Calculated properties

| Crystal | Space group | System | expt. | Theory | Remark | Result |
|---|---|---|---|---|---|---|
| ZrCu2Ge | Fm-3m | - | - | RPA@r2SCAN | - | formation enthalpy -0.12 eV per atom |
| Hf2TiSe3S3 | #1 | at p = 6 GPa | - | PET-OMAD-S+D3(BJ) (machine-learned potential) | without LO-TO splitting | highest optical phonon frequency at Γ 354 cm-1 |
| Sn7Se2Te5 | #12 | strained +1.5% in shear between [100] and [010] | - | PET-OMAD-S (machine-learned potential) | without LO-TO splitting | highest optical phonon frequency at Γ 128 cm-1 |
| ordered Zn0.5Cd0.5Se | #156 | 1/1 superlattice | Zn0.5Cd0.5Se (alloy, F-43m): band gap 2.1 eV (experimental value quoted from Adachi's 2009 compilation) | r2SCAN+D4 | - | calculated band gap 1.26 eV |
| chalcopyrite ZnSnP2 | #122 | - | thermal conductivity 4.2 W/(m K) (polycrystal, 300 K, flash thermal diffusivity) | PET-OMAD-S (machine-learned potential) | - | Tr(κL)/3 at room temperature 36.50 W/mK; lattice contribution to the thermal conductivity normal to the c axis at room temperature 36.17 W/mK; c-axis component of the lattice thermal conductivity tensor at room temperature 37.14 W/mK; average lattice thermal conductivity of the isotopically pure crystal at room temperature 41.92 W/mK |
| SnZr3CGe3 | #156 | - | - | PET-OMAD-S (machine-learned potential) | - | mean atomic volume 20.3 Å³ per atom |
| Hf2CSb | #194 | - | - | MACE-MPA-0 (machine-learned potential) | - | formation enthalpy -0.80 eV per atom |
| CaZnGa4O8 | F-43m | - | - | WC | - | mean atomic volume 11.1 Å³ per atom |
| Sc3AgAl2 | #123 | - | - | r2SCAN | without LO-TO splitting | highest optical phonon frequency at Γ 291 cm-1 |
| AgHg2GaSe4 | #121 | - | - | PET-OMAD-S (machine-learned potential) | - | formation enthalpy -0.30 eV per atom |
| Sc3CoCu2 | #10 | - | - | LDA | - | net magnetic moment μ 0.00 Bohr magnetons per atom |
| CaCd2Al2Se6 | #1 | - | - | PBEsol | - | minimum optical phonon frequency ω_min at the Γ point (imaginary modes negative) 39.19 cm-1; relative permittivity εr (electronic contribution, averaged over directions) 5.995; long-wavelength refractive index n∞ averaged over polarisation directions 2.449 |
| K2ThCu2S4 | #12 | at p = 3 GPa | - | r2SCAN | - | minimum optical phonon frequency ω_min at the Γ point (imaginary modes negative) 80.03 cm-1 |
| ScHfIrPd | #216 | - | - | BLYP+SOC | - | electronic density of states near the Fermi level (within about 0.2 eV) 0.716 states/eV per atom; Fermi-surface average of vF 3.987 10⁵ m/s |
| MoZrCrRu | #99 | - | - | PBEsol | - | elastic stiffness c13 149.6 GPa; elastic stiffness c33 356.7 GPa; elastic stiffness c44 53.95 GPa; Poisson's ratio (Voigt–Reuss–Hill average) 0.344; polycrystalline P-wave velocity 5.902 km s⁻¹; polycrystalline transverse sound velocity 2.879 km s⁻¹ |
| Sc4Zr2In2ON | I4/mmm | - | - | MACE-MPA-0 (machine-learned potential) | - | polycrystalline transverse sound velocity 3.453 km s⁻¹; Debye temperature ΘD from the average sound velocity 433.7 K |
| CsAlH4 | #216 | - | - | HSE06 | - | bulk modulus K 7 GPa |
| BeTa | Cmcm | - | - | PBEsol+SOC | - | electronic density of states near the Fermi level (within about 0.2 eV) 0.737 states/eV per atom; Fermi-surface average of vF 3.941 10⁵ m/s |
| PbSnS2 | Pmmn | - | - | PBEsol | without LO-TO splitting | highest optical phonon frequency at Γ 221 cm-1 |
| Y2Pt2Cu | #71 | - | - | r2SCAN | - | mean atomic volume 20.1 Å³ per atom |
| CsRb2Ir3S6 | Cm | - | - | PBEsol | - | mean atomic volume 21.1 Å³ per atom |
| Li2AgAs | #194 | - | - | vdW-DF3-opt1 | - | mean atomic volume 16.8 Å³ per atom |
| TlSnSe3 | #162 | - | - | HSE12s | - | calculated band gap 0.00 eV |
| Ba5Ga | P4/mmm | - | - | HSE06 | doubtful: it includes the strain energy of another functional's geometry | formation enthalpy -0.10 eV per atom |
| ordered Ca0.25Ba0.75 | #225 | - | - | PET-OMAD-S (machine-learned potential) | - | formation enthalpy 0.01 eV per atom |
| ordered Sr1.75Ca0.25As | #160 | - | - | HSE06 | - | formation enthalpy -0.98 eV per atom |
| In2Ga3AlNP5 | #8 | - | - | PBEsol | - | formation enthalpy -0.29 eV per atom |
| Zr3Pd4Bi2As2 | I-42m | - | - | PET-OMAD-S (machine-learned potential) | - | Debye temperature ΘD from the average sound velocity 233.2 K |
| ordered In0.75Ga0.25Sb | #160 | - | - | HSE06 | doubtful: it includes the strain energy of another functional's geometry | formation enthalpy -0.22 eV per atom |
| Sn3As2P | #12 | - | - | r2SCAN+SOC | - | calculated band gap 0.35 eV |
| chalcostibite CuSbS2 | - | +1.5% [100] uniaxial strain | unstrained CuSbS2 (Pnma): volume 20.70 Å³/atom (diffraction) | PBEsol | - | mean atomic volume 20.2 Å³ per atom |
| InPtPd2 | P4/mmm | - | - | PET-OMAD-S (machine-learned potential) | - | minimum optical phonon frequency ω_min at the Γ point (imaginary modes negative) 106.8 cm-1 |